Simulation summary

HSE gives KZnP (P-6m2, hexagonal) a theoretical band gap of 1.57 eV.
DD-r2SCANH with spin-orbit coupling predicts that Ag2HgI4 (I-4) has a theoretical band gap of 2.43 eV. In the lab, Ag2HgI4 (I-4) shows a band gap of 2.45 eV (nanostructure, diffuse reflectance).
r²SCAN predicts that ThCr2Si2-type SrCo2Si2 (I4/mmm) has a density of 5.26 g/cm³, an energy above competing phases of -10 meV/atom, a cohesive energy of 4.57 eV/atom and a states at Fermi level of 0.32 per eV per atom.
the Bethe-Salpeter equation (on r2SCAN's bands) predicts that TiSnO3 (P-31m) (gap: HSE06) has a binding energy of the lowest singlet exciton by the Bethe-Salpeter equation of 0.889 eV, a height of the first bright exciton above the lowest singlet of 0.000 meV, a total oscillator strength of the first bright exciton of 0.77 per nm³, a best-polarised oscillator strength of the first bright exciton of 1.1 per nm³ and a height of the lowest singlet exciton above the lowest triplet of 85.1 meV.